Benchmark for Gd7Pd3 (P63mc)

### Volume
| source | value | notes |
|---|---|---|
| DFT (PBE) | 27.83 Å³/atom | calculated |
| r2SCAN meta-GGA | 27.68 Å³/atom | calculated |
| measured | 27.07 Å³/atom | diffraction |